Calculated properties

crystal	symmetry	case	method	calculated lowest direct bandgap [eV]	measured
Al<sub>2</sub>GaN<sub>3</sub>	I-4m2, #119	-	GGA-PBEsol	3.160	Al2GaN3 (alloy, P63mc): band gap 4.87 eV (film, optical transmittance and reflectance)
LiAuH2	R-3m	-3% uniaxial strain along [0001]	SCAN	0.780	-